| crystal | space group | theory | remark | computed band gap [eV] | lab value |
|---|---|---|---|---|---|
| LaGdZn$_2$As$_2$O$_2$ | P4mm, no. 99 | HSE06 | - | 1.5 | - |
| NiAs$_2$O$_4$ | P4$_2$/mbc, no. 135 | HSE06 | - | 4.0 | - |
| AgNiSnS$_4$ | Imma, no. 74 | r2SCAN | - | 0.0 | - |
| Nb$_6$CrGa$_2$ | P-62m, no. 189 | r2SCAN | - | 0.0 | - |
| Tl$_3$Mn$_2$PdCl$_9$ | P-3m1, no. 164 | HSE06 | - | 2.3 | - |
| ZrIr$_2$Si$_2$ | I4/mmm, no. 139 | r2SCAN | - | 0.0 | - |
| Ba$_3$YRh$_2$O$_9$ | P-3m1, no. 164 | HSE06 | - | 0.5 | - |
| C6H12N2S4 | C2/m | HSE06 | - | 3.3 | - |
| K$_2$SiTe$_3$O$_{12}$ | R-3m, no. 166 | HSE06 | - | 2.9 | - |
| 2H-NaTaS$_2$ | - | HSE06 | - | 1.0 | - |
| Rb$_2$Rh(NO$_3$)$_5$·H$_2$O | P-1, no. 2 | HSE06 | - | 4.6 | - |
| Li5Mn2CrO8 | C2/m | HSE06 | - | 2.4 | - |
| ordered W$_{0.5}$Mo$_{0.5}$C | Pmm2, no. 25 | r2SCAN | - | 0.0 | W0.5Mo0.5C (hexagonal, P-6m2): band gap 0 eV (a metal, no gap) |
| TlSrSeBr | R3m, no. 160 | r2SCAN+rVV10 | - | 2.8 | - |
| sodium biselenate | P2$_1$/c, no. 14 | GW (G₀W₀@r2SCAN) | - | 7.7 | - |
| Ba2Cu2Se2S | C2/m | HSE06 | - | 2.0 | - |
| Ag$_5$AuF$_2$ | I4/mmm, no. 139 | r2SCAN | - | 0.0 | - |
| disilver selenide | Pnma, no. 62 | r2SCAN | - | 0.1 | Ag2Se (P212121): band gap 0.07 eV (approximate) |
| Mg$_5$Ga | Cmmm, no. 65 | r2SCAN | - | 0.0 | - |
| Cs$_2$RbCr$_2$Cl$_7$ | I4/mmm, no. 139 | HSE06 | - | 0.5 | - |
| EuCuAs | P6$_3$/mmc, no. 194 | r2SCAN | - | 0.0 | band gap 0 eV (hexagonal BeZrSi-type, metallic, no gap) |
| La$_{12}$Fe$_6$Sn | Im-3, no. 204 | r2SCAN | - | 0.0 | - |
| NiSb$_2$Se$_4$ | C2/m, no. 12 | HSE06 | - | 1.3 | - |
| Tl$_3$DySc$_2$S$_6$ | C2/m, no. 12 | HSE06 | 4f levels left out | 1.5 | - |
| K4Tb3ErSe8 | R-3m | HSE06 | 4f levels left out | 2.7 | - |
| Na$_2$Zn(PO$_4$)(OH) | P2$_1$/c, no. 14 | HSE06 | - | 5.6 | - |
| La8As3P4 | C2/m | r2SCAN+rVV10 | - | 0.0 | - |
| HfPd$_5$Sn | P4/mmm, no. 123 | HSE06 | - | 0.0 | - |
| KAgPuCl$_6$ | P-31c, no. 163 | HSE06 | - | 1.9 | - |
| K$_2$CoCl$_2$F$_4$ | C2/m, no. 12 | HSE06 | - | 2.7 | - |
| Rb$_3$Sc(AsO$_4$)$_2$ | P-3m1, no. 164 | HSE06 | - | 5.8 | - |
| C$_8$H$_{14}$B$_2$F$_8$N$_2$ | P2$_1$/c, no. 14 | r2SCAN+rVV10 | - | 3.7 | - |